At the r2SCANh level, Zn16Ge8Si7BN32 (P1) shows a theoretical fundamental gap including spin–orbit effects of 0.96 eV, a ρ of 5.57 g/cm³ and an E_compound − E_competing phases of 49 meV per atom.
At the DFT-r2SCAN level, HgS2O7(10-1) surface (P2_1/c) shows an E_surf of 0.31 J/m^2.
According to DFT-PBEsol, AlZr4N2(023) surface (Cmcm) has an E_vac − EF of 3.45 eV.
According to DFT-PBEsol, La4Ga2O9 (P21/c) has a formation enthalpy of -3.01 eV per atom.
At the r2SCAN+rVV10 level, RbGaGeAs4 (Pnma) shows a ρ of 4.90 g/cm³, an E_compound − E_competing phases of -13 meV per atom and an atomization energy per atom of 3.25 eV per atom.
At the DFT-r2SCAN level, TiSc2O5 (Cmc2_1) shows an energy to create one oxygen vacancy on a crystal facet of 5.96 eV.
At the DFT-r2SCAN level, NiSi3P4 (I-42m) shows an energy cost of the most favourable interchange of two atoms of different species of 2.49 eV.
At the DFT-r2SCAN level, NaPrMo2O8 (I-4) shows a formation enthalpy of -2.60 eV per atom.
At the DFT-r2SCAN level, SrZnGe2 (Cmcm) shows a cell volume per atom of 22.1 Å³/atom.
According to r2SCAN+rVV10, OsCd3Hg8Te8S4 (Cm) has a G-modulus of 11 GPa and an elastic modulus (E) of 30 GPa.
According to DFT-r2SCAN, Co3ScP2 (C2/m) has a formation enthalpy of -0.86 eV per atom.
According to r2SCANh, BiScO3 (R3c) has a cell volume per atom of 13.8 Å³/atom. Measurements on BiScO3 (C2) find a volume of 13.73 Å³/atom (diffraction).
According to DFT-r2SCAN, Th3Tb (Pm-3m) (remark: 4f levels left out) has a theoretical bandgap energy of 0.00 eV.
According to r2SCAN+D4, rhombohedral Bi (R-3m) has a ρ of 9.66 g/cm³ and a DOS(EF) of 0.079 per eV per atom. As measured, it has a density of 9.8 g/cm³ (native bismuth).
At the PET-MAD, anharmonic (SCPH), static frequency at 300 K, on a structure that the potential relaxed and DFT didn't level, CdAg2SiO4 (I-4) (temperature: 300) shows a static frequency of the lowest-lying zone-centre optic mode at 300 K by SCPH with a machine-learning interatomic potential of 45 1/cm.
According to DFT-r2SCAN, NbScO2 (P2_1/m) has a magnetic moment of 0.00 μ_B/atom.
According to DFT-r2SCAN, sulvanite Cu3NbS4 (P-43m) has a magnetic moment of 0.00 μ_B/atom.
At the DFT-r2SCAN level, the neutral V(O) defect in GaCo4CuO8 (F-43m) shows a change in total supercell magnetisation on introducing a vacancy of 0.00 μB.
At the r2SCAN+rVV10 level, Ti3CaN4 (Pm-3m) shows a cell volume per atom of 10.3 Å³/atom.
At the HSE06 with spin-orbit coupling where it matters, at 300 K level, ordered Ga0.5Al0.5P (P-4m2) shows a hole density-of-states effective mass (HSE06) of 0.94 mₑ.
At the r2SCAN+D4 level, As2Se6S(20-1) surface (C2/m) (remark: perhaps lowered by a distortion) shows an E_surf of 0.17 J/m^2.
At the DFT-r2SCAN level, Ni2Co13 (P-1) shows an energy cost of the most favourable interchange of two atoms of different species of -0.05 eV.
According to DFT-r2SCAN, AlCo4Zr (F-43m) has a ρ of 7.52 g/cm³, an E_compound − E_competing phases of 80 meV per atom, an atomization energy per atom of 4.94 eV per atom and a DOS(EF) of 1.18 per eV per atom.
At the DFT-r2SCAN level, the (110) surface of Nb5V2 (I4/mmm) shows a meta-GGA (r2SCAN) adsorption energy for *O of -2.64 eV.